MgLu2S4 (space group I41/amd), Sb substitutional on Mg (SbMg), 1 in 4 by DFT-PBEsol → lattice constant a 7.752 Å, lattice constant c 10.87 Å, mean distance from the doped site to its 4 nearest neighbours 2.624 Å, change in volume per atom 2.001 %
orthorhombic OsB2 (space group Pmmn), (100) surface, 5.7 Å film by MS2 (remark: doubtful: it includes the strain energy of another functional's geometry) → surface energy 2.82 J/m2
Ga6P5N (space group P31m) by DFT-PBEsol → Vickers hardness (empirical estimate) 8.574 GPa, longitudinal speed of sound in a polycrystal 6.212 km/s, transverse speed of sound in a polycrystal 3.580 km/s, elastic Debye temperature 448.8 K
B2 TiRu (space group Pm-3m), Sc substituting for Ti, 1 in 16 by DFT-PBE → density of states within about 0.4 eV of the Fermi level 0.282 states/eV per atom
MgZnO2 (space group R-3m), (11-20) surface, 7.6 Å film by rigid-ion Morse (force field) → surface energy 1.98 J/m2
alpha-AgF2 (space group Pbca) by rev-vdW-DF2 → volume 14.0 Å³/atom; vs measured: volume 13.80 Å³/atom (diffraction)
MgO (space group Fm-3m), neutral Li interstitial, 54-atom cell by r²SCAN+rVV10 → largest shift of a host atom 0.226 Å
r-BN, nanosheet, 3 layers by DFT (LDA) → cleavage energy 0.16 J/m2
α-MoSi2 (space group I4/mmm), (001) surface, 11.7 Å film by DFT-PBE (remark: doubtful: it includes the strain energy of another functional's geometry) → surface energy 2.35 J/m2
SnGeBi4Te8 (space group C2/m), nanosheet, 1 layer by DFT (LDA) → calculated smallest direct gap 1.024 eV
(11-20) GaAl4P3As2 surface (space group R3m), 3.9 Å film by DFT-PBEsol → ionization energy 5.75 eV
(100) GaAl2P2N surface (space group Imm2), 3.6 Å film by DFT-PBEsol → mean distance to the nearest neighbour 2.075 Å, distance between the film's outermost nuclei 4.115 Å, shortest distance between two atoms 1.802 Å